Formula  Symmetry  System  experiment  Functional  Remark  Volume per atom [Å^3/atom]
HfZnO₃  R3c  -  -  WC  -  11.4
HfPtS2Se2  P3m1  -  -  r²SCAN+D3(BJ)  -  22.0
Pt₂RhSc  P4/mmm  -1% [100] uniaxial strain  -  hybrid DFT (HSE06)  -  15.2
MoNbSSe₃  P3m1  -  -  GFN1-xTB (tight binding)  doubtful: it relaxed to a cell whose proportions differ from the given one's by over 8%  18.2
Ta₄Zr₃HfN₄  I4mm  -  -  hybrid DFT (HSE06)  -  14.3
Mo₂SSe₃  C2/m  -  -  r²SCAN+rVV10  -  20.0
Al₂In₃N₅  I-4m2  -  -  MS-PBEl  -  13.6
Ni₄PtMn  Cmmm  -1.5% [100] uniaxial strain  -  DFT (r2SCAN)  -  11.9
SnS  P3m1  (0001) plane strained biaxially by +0.75%  unstrained SnS (Pnma): volume 24.31 Å³/atom (diffraction)  rev-vdW-DF2  doubtful: it relaxed to a cell whose proportions differ from the given one's by over 8%  27.5
IrLaH₆  R-3m  (11-20) plane strained biaxially by -1.2%  -  r²SCAN+D3(BJ)  -  9.1
Mo₂Ti₃  R-3m  (0001) plane strained biaxially by +1%  -  hybrid DFT (HSE06)  -  16.4
SrIrIn2  Cmcm  -  -  DFT (PBEsol)  -  23.5
V₂MgO₆  C2/m  -  volume 11.28 Å³/atom (diffraction)  hybrid DFT (HSE06)  -  13.3
MoW₂NbB₄  Amm2  -  -  DFT (r2SCAN)  -  10.6
Cd3MgS3Te  R3m  -  -  DFT (r2SCAN)  -  27.0
HgPbSn2Te4  P2/m  -  -  DFT (PBEsol)  -  30.6
Mg₂CaSb₂  P-3m1  -  volume 28.51 Å³/atom (diffraction)  DFT (LDA)  -  26.8
TaLuSe₄  P2/c  -2% [010] uniaxial strain  -  hybrid DFT (HSE06)  -  24.3
fluorite-type BaBr₂  Fm-3m  -  BaBr2 (Pnma): volume 33.90 Å³/atom (diffraction)  PET-OMat-S+D3(BJ) (machine-learned potential)  -  38.0
GaHf₂N  P6₃/mmc  -  -  DFT (PBEsol)  -  15.1
NbTaBi₂O₈  P2  -  -  DFT (PBEsol)  -  13.1
zinc-blende BP  F-43m  -1.2% biaxial strain in the (111) plane  unstrained BP (F-43m): volume 11.68 Å³/atom (diffraction)  SOGGA  -  11.2
ZnHg₄Se₅  R3m  -  -  DFT (r2SCAN)  -  28.1
Zn₃Au₂Sc₃  P-62m  -  -  PET-OMAD-S (machine-learned potential)  -  18.3